Simulation summary

- La2ScLuO6 (Pm), lattice parameters set to La2YLuO6 values: PBEsol electron effective mass 1.59 m_0
- orthorhombic Ta3N5, applied [001]–[010] shear of +4.5%: PBE0 calculated minimum direct band gap 3.081 eV
- Zr2BiN (P63/mmc), lattice parameters set to Zr2InN values: r2SCAN nearest-neighbor distance averaged over all atoms 2.485 Å, average distance from the Bi site to its 12 nearest neighbors 3.209 Å
- CuAu-type PtNi: OFR2 density of states within about 0.4 eV of the Fermi energy 1.355 states/eV per atom, spin polarization near E_F -35.50 %, largest single-site spin moment (m_max) 0.746 Bohr magnetons [experiment: Ni0.5Pt0.5 (alloy, Fm-3m): ordered moment 0.28 μB (for Ni, magnetic diffuse neutron scattering)]
- Fe3CoMn2 (C2/m), ε_biax = +1.6% in the (001) plane, all other strains zero: CHGNet 0.3.0 (machine-learned potential) energy relative to the unstrained structure 4.573 meV per atom, average in-plane stress (tensile positive) 4.285 GPa
- In2Al3PAs4 (Imm2): evGW0@r²SCAN calculated minimum direct band gap 1.979 eV
- Pb3MgSnSe5 (R-3m), R-3m-ordered, unlike-pair fraction 33%: r2SCAN density ρ 7.056 g/cm^3, nearest-neighbor distance averaged over all atoms 2.981 Å, unit-cell parameter a 4.243 Å, c 105.0 Å
- Cd3Ga3Si2SbO14 (P321): PBEsol calculated VBM–CBM gap 2.1 eV
- Co3Si (Fm-3m), lattice parameters set to Ru3Si values: PBEsol nearest-neighbor distance averaged over all atoms 2.582 Å, average distance from the Co site to its 8 nearest neighbors 2.582 Å
- Fe5B2Si (I4/mcm): PBEsol average volume per atom 9 Å³/atom
- RuWO4 (I41md): r2SCAN calculated minimum direct band gap 0.643 eV
- CaAgAs (P-62m): r2SCAN density ρ 5.756 g/cm^3, nearest-neighbor distance averaged over all atoms 2.833 Å, unit-cell parameter a 7.208 Å, c 4.286 Å, shortest Ag–X distance (X any atom) 2.753 Å [experiment: a = 7.213, c = 4.272 Å (hexagonal ordered-Fe2P type, 300 K, powder XRD)]